Computed values

TlAlSe2 in C2/m
functional: HSE06+D3
calculated band gap: 2.51 eV

BaAgBi in P4/nmm
functional: r²SCAN+rVV10
calculated band gap: 0.00 eV

delafossite silver aluminate in R-3m
functional: r2SCAN
calculated band gap: 1.87 eV
experiment: optical gap 3.6 eV (powder, diffuse reflectance)

antiperovskite Ba3SnO in Pm-3m
functional: HSE06
calculated band gap: 0.00 eV

TlBiF4 in P4/mmm
functional: r2SCAN
calculated band gap: 4.04 eV

rock-salt lanthanum nitride in Fm-3m
functional: PBE
calculated band gap: 0.00 eV

LaYCu4 in Immm
functional: r2SCAN
calculated band gap: 0.00 eV

Na2MoO4 in Fd-3m
functional: evGW0
calculated band gap: 7.83 eV
experiment: optical gap 4.57 eV (absorption edge from [F(R)hv]^2 plot, UV-Vis diffuse reflectance)

ErCu2Ge2 in I4/mmm
functional: r2SCAN
remark: 4f levels left out
calculated band gap: 0.00 eV

CuAlTeSe in I212121
functional: HSE06+D3
calculated band gap: 1.92 eV

Ra5Sc4O11 in Cmce
functional: r2SCAN
calculated band gap: 2.81 eV

Lu2NiSi in Amm2
functional: PBE
calculated band gap: 0.00 eV

β-germanium nitride
functional: HSE06
calculated band gap: 3.76 eV

Pd2CuAg7 in Pm
functional: HSE06
calculated band gap: 0.00 eV

CsAlSiO4 in P31c
functional: HSE06
calculated band gap: 6.46 eV

PbHf3Si4O16 in P-4m2
functional: HSE06
calculated band gap: 3.53 eV

CdZnP2O7 in C2
functional: evGW0
calculated band gap: 6.87 eV

La2GeI2 in R-3m
functional: HSE06
calculated band gap: 0.66 eV

ThBe2 in P6/mmm
functional: r2SCAN
calculated band gap: 0.00 eV

Fe3Pd2CuSb3 in Cm
functional: r2SCAN
calculated band gap: 0.00 eV

NaLi2Au2 in P4/mbm
functional: r2SCAN
calculated band gap: 0.00 eV

Ra2Pt2SiP in P21
functional: r2SCAN
calculated band gap: 0.00 eV

MgSeO3 (magnesium selenite) in R-3
functional: r²SCAN+rVV10
calculated band gap: 4.45 eV

LiZnInO3 in Imm2
functional: HSE06
calculated band gap: 3.11 eV